We ran PBEsol on CuZnCdInS4 (space group No. 82) and found that its longitudinal wave speed cL in a polycrystal is 4.766 km/s, its aggregate shear-wave velocity VS is 2.328 km/s and its Debye temperature from elastic wave velocities is 281.0 K.

We ran SevenNet-l3i5 (machine-learned potential) on Sc3ZnO (space group Pm-3m) and found that its longitudinal wave speed cL in a polycrystal is 5.638 km/s, its aggregate shear-wave velocity VS is 2.944 km/s and its Debye temperature from elastic wave velocities is 382.5 K.

When radium telluride (RaTe) (space group No. 225) is calculated with r2SCAN, the longitudinal wave speed cL in a polycrystal is 2.864 km/s, the aggregate shear-wave velocity VS is 1.628 km/s and the Debye temperature from elastic wave velocities is 148.3 K.

We ran PBEsol on IrCo2Pt (space group R-3m) and found that its longitudinal wave speed cL in a polycrystal is 5.162 km/s, its aggregate shear-wave velocity VS is 2.894 km/s and its Debye temperature from elastic wave velocities is 410.3 K.

We ran SevenNet-l3i5 (machine-learned potential) on TiFe2Si (space group No. 225) and found that its longitudinal wave speed cL in a polycrystal is 7.186 km/s, its aggregate shear-wave velocity VS is 3.359 km/s and its Debye temperature from elastic wave velocities is 498.4 K.

We ran PET-MAD-S 1.6 (machine-learned potential) on W4AlSe8 (space group No. 216) (remark: doubtful: the cell is unstable against strain in DFT) and found that its longitudinal wave speed cL in a polycrystal is 4.283 km/s, its aggregate shear-wave velocity VS is 2.363 km/s and its Debye temperature from elastic wave velocities is 286.0 K.

We ran optB88-vdW on MgLi2SiSe2S2 (space group No. 5) and found that its longitudinal wave speed cL in a polycrystal is 4.872 km/s, its aggregate shear-wave velocity VS is 2.539 km/s and its Debye temperature from elastic wave velocities is 301.6 K.

We ran r2SCAN on L10 FeNi (space group No. 123) and found that its longitudinal wave speed cL in a polycrystal is 5.949 km/s, its aggregate shear-wave velocity VS is 3.081 km/s and its Debye temperature from elastic wave velocities is 459.4 K. Experimentally, FeNi (alloy, Fm-3m) has a Debye temperature of 419 K (from elastic constants, from low-temperature single-crystal elastic constants).

We ran MEAM (force field) on MoPd12 (space group No. 204) and found that its longitudinal wave speed cL in a polycrystal is 4.585 km/s, its aggregate shear-wave velocity VS is 2.001 km/s and its Debye temperature from elastic wave velocities is 270.2 K.

When BaSrCaLaTe4 (space group No. 10) is calculated with PBEsol, the longitudinal wave speed cL in a polycrystal is 3.636 km/s, the aggregate shear-wave velocity VS is 2.047 km/s and the Debye temperature from elastic wave velocities is 207.5 K.

When In3Ga2P5 (space group No. 5) is calculated with PBEsol, the longitudinal wave speed cL in a polycrystal is 5.197 km/s, the aggregate shear-wave velocity VS is 2.921 km/s and the Debye temperature from elastic wave velocities is 339.8 K.

We ran PBEsol on Ni10AlGaAs2 (space group No. 139) and found that its longitudinal wave speed cL in a polycrystal is 6.085 km/s, its aggregate shear-wave velocity VS is 3.231 km/s and its Debye temperature from elastic wave velocities is 472.6 K.